## trigonal C2HfSi (P3m1, #156), (0001) plane strained biaxially by -3%
HSE06@PBE results
computed minimum direct band gap: 1.614 eV

## monoclinic As2O7Zn2 (C2/m, #12)
revPBE results
computed minimum direct band gap: 2.695 eV

## monoclinic GaIn3P4 (Cm, #8)
r2SCAN+D3(BJ)+SOC results
computed minimum direct band gap: 1.155 eV
experiment: In0.75Ga0.25P (P63mc): band gap = 1.6 eV (nanostructure, 10 K, photoluminescence assigned to band-to-band emission)

## orthorhombic AlB2N3 (Amm2, #38)
r2SCAN+rVV10 results
computed minimum direct band gap: 2.909 eV

## orthorhombic CuOTl (Cmcm, #63), with the lattice vectors of CsCuO
PBE0 results
computed minimum direct band gap: 2.539 eV

## orthorhombic LaO4Ta
PBE0@PBE results
computed minimum direct band gap: 6.053 eV

## tetragonal GaPSe4 (I-4, #82)
DFT (PBE) results
computed minimum direct band gap: 1.843 eV

## BiScAl2O6 (P21/c)
PBE0+D3(BJ) results
computed minimum direct band gap: 3.675 eV

## RbLaTiO4 (I4mm)
GW (G0W0 from PBE) results
computed minimum direct band gap: 4.613 eV

## NaInI2O6 (Pc), +1.5% biaxial strain in the (001) plane, other dimensions held
DFT (PBE) results
computed minimum direct band gap: 1.062 eV

## orthorhombic Cd3MgSe4 (Amm2, #38)
HSE06@PBE results
computed minimum direct band gap: 1.686 eV

## monoclinic HfPtS4 (P2/m, #10), ε_biax = +3% in the (100) plane, all other strains zero
HSE06@PBE results
computed minimum direct band gap: 1.872 eV

## cubic AsGa, (001) plane strained biaxially by -1.5%
DFT (PBEsol) results
computed minimum direct band gap: 0.491 eV
experiment: unstrained AsGa (zincblende, F-43m): band gap = 1.42 eV (300 K, spectroscopic ellipsometry)

## rhombohedral Li2NbO6Ta (R-3, #148), ε_biax = +2% in the (10-10) plane, all other strains zero
HSE06@PBE results
computed minimum direct band gap: 4.734 eV

## monoclinic Ge2Se3Sn2Te (Pm, #6), under +1.12% shear between [010] and [001]
rev-vdW-DF2 results
remark: doubtful: the k-points may have missed a band edge, or a crossing of bands
computed minimum direct band gap: 0.650 eV

## CdB2ZrO6 (R-3)
DFT (PBE) results
computed minimum direct band gap: 4.323 eV

## trigonal InN3Sc2 (P-3m1, #164), (10-10) plane strained biaxially by -1%
HSEsol results
computed minimum direct band gap: 2.547 eV

## monoclinic HfSe4Zr (C2/m, #12), (100) plane strained biaxially by +1.5%
rev-vdW-DF2 results
computed minimum direct band gap: 0.376 eV

## cubic Br3CsPb (Pm-3m, #221)
GW (G0W0 from PBE) results
computed minimum direct band gap: 2.369 eV

## IO3, two-dimensional crystal
DFT (PBEsol) results
computed minimum direct band gap: 1.881 eV

## hexagonal PbSSeSn (P-6m2, #187), at a pressure of 0.5 GPa
HSE06 hybrid DFT results
computed minimum direct band gap: 1.128 eV

## zinc-blende CSi, +2.4% strain along [001], no Poisson relaxation
GW (G0W0 from PBE) results
computed minimum direct band gap: 5.543 eV
experiment: unstrained CSi (cubic, F-43m): smallest direct gap = 6.0 eV (300 K)

## hexagonal AlB3N4 (P-6m2, #187)
HSE06 hybrid DFT results
computed minimum direct band gap: 4.339 eV

## c-In2O3
HSE06 hybrid DFT results
computed minimum direct band gap: 2.601 eV
experiment: band gap = 2.8 eV (cubic)